Simulation summary

GGA-PBEsol predicts that ScAlO3 (scandium orthoaluminate) in R3c, #161 (+2% strain applied along the [1-100] axis) has a volume of 10 Å³/atom. As measured, unstrained ScAlO3 (Pnma) has a volume of 9.30 Å³/atom (diffraction).
vdW-DF-cx predicts that InBNSb in Cm, #8 has a volume of 17 Å³/atom.
PET-OMat-S (machine-learned potential) gives NaErS2 in R-3m, #166 a volume of 23 Å³/atom. As measured, it has a volume of 22.11 Å³/atom (293 K, diffraction).
GGA-PBEsol predicts that Pb2Si3C5 in C2, #5 has a volume of 13 Å³/atom.
DFT-LDA predicts that AlPAs2 in P-3m1 has a volume of 21 Å³/atom.
GFN1-xTB (tight binding) predicts that NbW3S8 in P-6m2 has a volume of 17 Å³/atom.
r²SCAN gives NaCu2 in Fd-3m, #227 a volume of 15 Å³/atom.
GGA-PBEsol gives ordered Ta0.75Nb0.25Ru in Pmmm, #47 (at a pressure of 1.5 GPa) a volume of 15 Å³/atom.
PET-MAD-S 1.6 (machine-learned potential) gives PtBi2 in P-3m1 (started as P-3m1) a volume of 27 Å³/atom. In experiments on PtBi2 (Pa-3), the volume is 25.09 Å³/atom (diffraction).
GGA-PBEsol gives LaAl2BiO6 in R32, #155 a volume of 11 Å³/atom.
GGA-PBE predicts that ordered W0.5Mo0.5Se3 in Cmmm, #65 has a volume of 33 Å³/atom.
GGA-PBEsol predicts that RbYOTe in Pmm2 has a volume of 33 Å³/atom.
GGA-PBE gives In3PAsSb in Cm, #8 ((001) biaxial strain, ε = +1.5%) a volume of 31 Å³/atom.
GGA-PBE predicts that monoclinic gallium sesquioxide (-1% strain applied along the [010] axis) has a volume of 11 Å³/atom. Measurements on unstrained Ga2O3 (C2/m) find a volume of 10.44 Å³/atom (273 K, diffraction).
GGA-PBE gives ZrMoS5 in Pm, #6 (at a pressure of 2 GPa) (remark: doubtful: the cell's symmetry or starting geometry may have kept it from a lower structure) a volume of 23 Å³/atom.
GGA-PBE gives FeCo2PtAl8 in P4/mmm, #123 (at a pressure of 4 GPa) a volume of 15 Å³/atom.
GGA-PBEsol predicts that TaW4Mo3 in Cmmm (+1% uniaxial strain along [010]) has a volume of 16 Å³/atom.
GFN1-xTB (tight binding) gives NbW3S2Se6 in P3m1 (+2.4% biaxial strain in the (0001) plane) a volume of 19 Å³/atom.
PET-OMat-S (machine-learned potential) gives SiSn in I-4m2 a volume of 22 Å³/atom.
vdW-DF-cx gives baddeleyite-type titanium(IV) oxide a volume of 10 Å³/atom. Experimentally, it has a volume of 8.68 Å³/atom (diffraction).
GGA-PBE gives WNb2 in P-3m1, #164 ((0001) biaxial strain, ε = -0.5%) a volume of 17 Å³/atom.
GGA-PBE predicts that PtTiN2 in R-3m, #166 (at a pressure of 15 GPa) has a volume of 10 Å³/atom.
PET-OMAD-S+D3(BJ) (machine-learned potential) gives Hf3TiS8 in P2/m (+1.5% biaxial strain in the (001) plane) a volume of 20 Å³/atom.
PBE+D3(BJ) predicts that NaInSe2 in R-3m, #166 has a volume of 24 Å³/atom. In experiments on it, the volume is 23.79 Å³/atom (diffraction).
GGA-PBE predicts that Pb2SnTiO6 in Fm-3m has a volume of 13 Å³/atom.
GFN1-xTB (tight binding) gives ordered Ga0.875Al0.125P in P-4m2, #115 ((001) biaxial strain, ε = -1.2%) a volume of 22 Å³/atom.
r²SCAN gives Al (aluminium) a volume of 16 Å³/atom. Measurements on Al (Fm-3m) find a volume of 16.60 Å³/atom (diffraction).
GFN1-xTB (tight binding) gives Ge3C in P-4m2, #115 a volume of 18 Å³/atom.
GGA-PBEsol gives Hf2ZrSiO8 in Pmm2, #25 a volume of 10 Å³/atom.
DFT-LDA predicts that HfSn3S2Se6 in P3m1, #156 ((0001) biaxial strain, ε = -0.8%) has a volume of 24 Å³/atom.
MACE-MPA-0 (machine-learned potential) gives PtNi3GeSi3 in Pm, #6 (+2% strain applied along the [100] axis) a volume of 13 Å³/atom.
DFT-LDA predicts that ordered In0.5Ga0.5Se0.5Te0.5 in P-6m2, #187 has a volume of 28 Å³/atom.